Calculated properties

1. ZnAl2 (P-3m1, no. 164), -1% equibiaxial strain in (0001): DFT (PBE) (remark: doubtful: the k-mesh, or the interpolation on it, may be too coarse) V/N 16 Å^3/atom
2. 4H-copper: DFT (LDA) V/N 11 Å^3/atom [observed: Cu (Fm-3m): volume = 11.49 Å³/atom (180 K, diffraction)]
3. ordered Ga0.5In0.5Bi (P3m1, no. 156): DFT (LDA) V/N 33 Å^3/atom
4. HoMn6S8 (P1): DFT (PBE) V/N 16 Å^3/atom
5. ordered Ge0.4Sn0.6O2 (Cmmm, no. 65): MACE-MPA-0 (machine-learned potential) V/N 11 Å^3/atom
6. TaWMo2 (P2/m, no. 10), +2% equibiaxial strain in (001): EAM (force field) V/N 17 Å^3/atom
7. ordered Cd0.5Hg0.5S0.5Se0.5 (P3m1, no. 156): DFT (PBE) V/N 28 Å^3/atom
8. 2H-AuAlO2 (P63/mmc, no. 194): SevenNet-0 (machine-learned potential) V/N 12 Å^3/atom
9. Pt5InP (P4/mmm, no. 123): DFT (PBE) V/N 16 Å^3/atom
10. ordered Zn0.5Cd0.5Ga2O4 (F-43m, no. 216), -1.5% equibiaxial strain in (001): DFT (PBEsol) V/N 11 Å^3/atom
11. TiSi3O8 (R3m), at 1.5 GPa: DFT (PBE) V/N 19 Å^3/atom
12. Cd2Ag3In3 (P-6m2, no. 187): BLYP V/N 25 Å^3/atom
13. monoclinic GaAlO3 (C2/m), -2% biaxial strain in the (001) plane: PET-OMat-S (machine-learned potential) V/N 10 Å^3/atom
14. TiMo (Cmmm, no. 65), +1% [001] uniaxial strain: DFT (LDA) V/N 15 Å^3/atom
15. ordered W0.5Mo0.5Se0.25Te1.75 (P3m1, no. 156): rev-vdW-DF2 V/N 25 Å^3/atom
16. Sr3YNiO6 (R-3c, no. 167): PBE+U V/N 14 Å^3/atom